Compound; Space group; Case; Method; Remark; Highest optical phonon frequency at Γ [cm⁻¹]; observed
monoclinic HfGeSi2O8; #6; -; DFT-PBEsol; without LO-TO splitting; 880; -
InGa3Al2N6; P3m1; -; SevenNet-0 (machine-learned potential); without LO-TO splitting; 738; -
tetragonal V2N; #136; -; GFN1-xTB (tight binding); without LO-TO splitting; 486; -
half-Heusler PtTiGe; #216; -1% isotropic strain within the (111) plane; DFT-PBE; without LO-TO splitting; 245; -
orthorhombic NiSi; #59; +3.6% isotropic strain within the (010) plane; DFT-PBEsol; without LO-TO splitting; 375; NiSi (Pnma): highest zone-centre phonon 398 cm⁻¹ (film, Raman scattering at room temperature)
trigonal CdPbTe2; #156; -; DFT (LDA); without LO-TO splitting; 151; -
orthorhombic Al3AsSb2; #44; -; PET-MAD-S 1.6 (machine-learned potential); without LO-TO splitting; 337; -
cubic TiYO3; #221; -; MACE-MPA-0 (machine-learned potential); without LO-TO splitting; 652; TiYO3 (Pnma): highest zone-centre phonon 650 cm⁻¹ (single crystal, 80 K, polarized Raman scattering)
hexagonal SiSn; #186; -; DFT-PBEsol; without LO-TO splitting; 345; -
γ-Si3N4; Fd-3m; -; DFT-r2SCAN; without LO-TO splitting; 981; Si3N4 (P63/m): highest zone-centre phonon 1047 cm⁻¹ (Raman)
monoclinic TiHf3Se8; #12; -; PET-MAD-S 1.6 (machine-learned potential); without LO-TO splitting; 254; -
CaF2-type NiSi2; -; -4.5% [001] uniaxial strain, lateral dimensions fixed; PET-OMAD-S (machine-learned potential); without LO-TO splitting; 388; -
monoclinic NiPtGeSi; #6; -; PET-OMat-S (machine-learned potential); without LO-TO splitting; 379; -
hexagonal Ga2TeSe; #187; at a pressure of 8 GPa; PBE+D3(BJ); without LO-TO splitting; 336; -
AlF3; Pm-3m; -; PET-MAD-S 1.6 (machine-learned potential); without LO-TO splitting; 668; -
2H-SiGe; -; +3.6% isotropic strain within the (0001) plane; GFN1-xTB (tight binding); without LO-TO splitting; 313; Si0.5Ge0.5 (diamond-type random alloy, Fd-3m): highest zone-centre phonon 490 cm⁻¹ (film, 300 K, Raman scattering)